Formula	Symmetry	System	Method	Remark	Result	experiment
ordered Hg0.2Zn0.8Se0.8Te0.2	Imm2, No. 44	-	AM05	-	calculated minimum direct band gap 0.503 eV	-
Cs5KZnSe4	Cc	-	GGA-PBEsol	doubtful: it includes the strain energy of another functional's geometry	E_f -1.22 eV per atom	-
ordered AlP0.5As0.5	Cm, No. 8	-	PBE0@PBE	-	calculated Eg 2.82 eV	-
(10-10)-oriented Pb3S2Se surface	P-3m1, No. 164	3.7 Å thin film	GGA-PBEsol	-	specific surface energy 0.52 J m⁻²	-
(11-20)-oriented TlAlPAs surface	P3m1, No. 156	10.3 Å thin film	optB86b-vdW	-	valence band maximum below the vacuum level 5.08 eV	-
ordered Hf0.5Ti0.5Si0.5Ge0.5O4	I-4m2, No. 119	-	GGA-PBE	-	static dielectric constant κ 25.9	-
(010)-oriented ordered Sn0.5Si0.5O2 surface	Cmmm, No. 65	9.7 Å thin film	DFT-LDA	-	specific surface energy 1.63 J m⁻²	-
(110)-oriented CoCu3 surface	Pmmm, No. 47	8.1 Å thin film	BLYP	-	density of electronic states g(E) within roughly 0.2 eV on either side of the Fermi level 0.947 states/eV per atom; spin polarization around the Fermi energy -61.00 %; highest spin moment of any atom 1.617 μB	-
ordered Sn0.4Ge0.6S0.4Te0.6	Cm, No. 8	-	HSE06@PBE	-	calculated Eg 0.41 eV	-
(100)-oriented ordered PtGe0.5Si0.5 surface	Pmn21, No. 31	3.6 Å thin film	GGA-PBEsol	-	specific surface energy 1.15 J m⁻²	-
β-LiAl	Fd-3m	(110) surface, 20.2 Å film	GGA-PBEsol	-	density of electronic states g(E) within roughly 0.2 eV on either side of the Fermi level 0.183 states/eV per atom	-
ordered NaBr0.75Cl0.25	Pm-3m, No. 221	-	GGA-PBEsol	-	static dielectric constant κ 7.1	-
Ti2PtNiSi2	Pmn21, No. 31	neutral vacant Pt site, vs. pure elements, 24 atoms/cell	GGA-PBE	doubtful: it includes the strain energy of another functional's geometry	E_f 2.42 eV	-
AlGa5Se3S3	-	neutral Se-on-Ga antisite (next to 1 Al, 2 S and 1 Se) in a sheet, 36 atoms per supercell	DFT-LDA	-	M_tot per cell 0.960 μB; highest spin moment of any atom 0.207 μB	-
CuInS2	Ama2	-	SevenNet-0+D3(BJ) (machine-learned potential)	-	average volume per atom 20.8 Å3/atom	CuInS2 (I-42d): volume 21.04 Å³/atom (diffraction)
Sc2InN3	I4/mmm	(110) surface, 4.5 Å film	DFT-LDA	-	valence band maximum below the vacuum level 4.32 eV	-